{"formula": "Sc2CF2", "sg": "P-3m1, no. 164", "xc": "r2SCAN+SOC", "calculated bandgap energy [eV]": 1.3}
{"formula": "Ba2BeN2", "sg": "I4/mmm", "xc": "DSH+SOC", "calculated bandgap energy [eV]": 2.1}
{"formula": "RbK3Ge2As4", "sg": "Cm, no. 8", "xc": "HSE06", "calculated bandgap energy [eV]": 1.6}
{"formula": "AgPbBr3 (silver lead bromide)", "sg": "Pm, no. 6", "case": "-1.2% (001) biaxial strain", "xc": "PBEsol", "calculated bandgap energy [eV]": 2.2}
{"formula": "Ba3Ga3Ge2SbO14", "sg": "P321", "xc": "DD-r2SCANH+SOC", "calculated bandgap energy [eV]": 6.6}
{"formula": "CsBiS2", "sg": "R3m", "xc": "HSE06", "calculated bandgap energy [eV]": 1.9, "expt.": "CsBiS2 (β, CsSbS2 type, P21/c): band gap = 1.43 eV"}
{"formula": "DyCoSi3", "sg": "I4mm", "case": "on the lattice of DyIrSi3", "xc": "PBEsol", "calculated bandgap energy [eV]": 0.0}
{"formula": "Co-Ga compound CoGa2", "sg": "P4/mmm, no. 123", "xc": "HSE06", "calculated bandgap energy [eV]": 0.0}
{"formula": "Cu2Sb-type manganese aluminum germanide", "case": "under uniaxial strain of -1% in the [001] direction", "xc": "PBEsol", "calculated bandgap energy [eV]": 0.0, "expt.": "unstrained MnAlGe (P4/nmm): band gap = 0 eV (metallic, no gap)"}
{"formula": "Zn4SeS2Te", "sg": "Cm, no. 8", "xc": "MGGAC", "calculated bandgap energy [eV]": 1.8}
{"formula": "InAl2Se3", "sg": "C2/m", "case": "on the lattice of InAl2Te3", "xc": "DD-r2SCANH", "calculated bandgap energy [eV]": 2.3}
{"formula": "Zn2BeSe2Te", "sg": "P3m1, no. 156", "xc": "HSE12s", "calculated bandgap energy [eV]": 2.5}
{"formula": "RbK3Zn2As2H2", "sg": "Pm", "case": "-1.2% uniaxial strain along [001]", "xc": "mBJ", "calculated bandgap energy [eV]": 2.9}
{"formula": "BaHfP2 (barium hafnium phosphide)", "sg": "C2/m, no. 12", "xc": "HSE06", "calculated bandgap energy [eV]": 0.0}
{"formula": "Ge7Si3", "sg": "R3m, no. 160", "xc": "HSEsol", "calculated bandgap energy [eV]": 0.9}
{"formula": "AuCuS4Cl2", "sg": "C2, no. 5", "xc": "DD-r2SCANH", "calculated bandgap energy [eV]": 1.8}
{"formula": "MoW2", "sg": "Cmme", "xc": "BLYP", "calculated bandgap energy [eV]": 0.0}
{"formula": "KRbPo", "sg": "I-4m2, no. 119", "xc": "HSE06", "calculated bandgap energy [eV]": 2.2}
{"formula": "RbK2F3 (rubidium potassium fluoride)", "sg": "Immm, no. 71", "xc": "HSE06", "calculated bandgap energy [eV]": 7.0}
{"formula": "cupric molybdate-III", "sg": "P-1, no. 2", "case": "-4.5% biaxial (010) strain at constant perpendicular cell length", "xc": "HSE06", "remark": "not the ground state", "calculated bandgap energy [eV]": 2.5}
{"formula": "La2SrS2F4", "sg": "I4/mmm, no. 139", "xc": "HSE06", "calculated bandgap energy [eV]": 2.7}
{"formula": "body-centered cubic vanadium metal", "case": "initially R-3m", "xc": "LDA", "calculated bandgap energy [eV]": 0.0, "expt.": "band gap = 0 eV (a metal, no gap)"}
{"formula": "fcc iridium", "case": "under uniaxial strain of +0.8% in the [110] direction", "xc": "HISS", "calculated bandgap energy [eV]": 0.0, "expt.": "unstrained Ir (Fm-3m): band gap = 0 eV (a metal, no gap)"}
{"formula": "Sc2NbAlC", "sg": "P4/mmm", "case": "on the lattice of Sc2ZrAlC", "xc": "HSE12s", "calculated bandgap energy [eV]": 0.0}
{"formula": "La2Sc3P4As", "sg": "Imm2", "case": "+0.8% biaxial strain in the (010) plane", "xc": "HSE06", "calculated bandgap energy [eV]": 0.0}
{"formula": "AlIn5P4Sb2", "sg": "P3m1, no. 156", "case": "under uniaxial strain of +1.5% in the [1-100] direction", "xc": "PBE0", "remark": "doubtful", "calculated bandgap energy [eV]": 0.3}
{"formula": "silicon ditelluride", "sg": "I-42d, no. 122", "xc": "GLLB-SC", "calculated bandgap energy [eV]": 2.0}
{"formula": "ScAlN2", "sg": "P-4m2", "case": "+1% biaxial strain in the (001) plane", "xc": "TASK", "calculated bandgap energy [eV]": 3.1}
{"formula": "sodium sulfhydrate", "sg": "I4/m, no. 87", "case": "-2.4% (001) biaxial strain", "xc": "r²SCAN", "calculated bandgap energy [eV]": 3.6}
{"formula": "Ag-Au-Sn compound AgAuSn8", "sg": "C222, no. 21", "xc": "PBEsol", "calculated bandgap energy [eV]": 0.0}
{"formula": "HgInSe", "sg": "P-6m2", "xc": "LDA", "calculated bandgap energy [eV]": 0.2}
{"formula": "Ba-Ni-Sn compound BaNiSn3", "sg": "I4mm, no. 107", "case": "+1% (001) biaxial strain", "xc": "PBEsol+DMFT", "calculated bandgap energy [eV]": 0.0}